zinc-blende ZnSe (space group F-43m) by GGA-PBEsol => volume 22.4 A^3/atom [measured: volume 22.76 Å³/atom (diffraction)]
SiB6 (space group Pm-3m, no. 221) by PET-MAD-S 1.6 (machine-learned potential) => volume 9.9 A^3/atom [measured: volume 10.06 Å³/atom (diffraction)]
WSi2C3 (space group P3m1, no. 156) by r²SCAN+SOC => volume 11.2 A^3/atom
LiN3 (space group R-3m) by r²SCAN => volume 10.8 A^3/atom
w-BN (space group P63mc, no. 186) by GGA-PBE => volume 6.0 A^3/atom [measured: BN (F-43m): volume 5.91 Å³/atom (diffraction)]
pyrite FeS2 (space group Pa-3) by LDA => volume 12.3 A^3/atom [measured: volume 13.25 Å³/atom (diffraction)]
Cu3Sb (space group Fm-3m, no. 225) by r²SCAN => volume 14.7 A^3/atom
hexagonal WC (space group P-6m2, no. 187), at a pressure of 5 GPa by PET-OMat-S (machine-learned potential) => volume 10.4 A^3/atom [measured: WC (P-6m2) at ambient pressure: volume 10.38 Å³/atom (diffraction)]